DFT results

Within PET-MAD-S 1.6 (machine-learned potential), AuZnGaSe3 (Cm) is found to have a cell volume per atom of 24 Å³ per atom.

Within DFT (PBEsol), ZrS (P4/nmm) is found to have a cell volume per atom of 17 Å³ per atom. Experimentally, it has a volume of 19.88 Å³/atom (diffraction).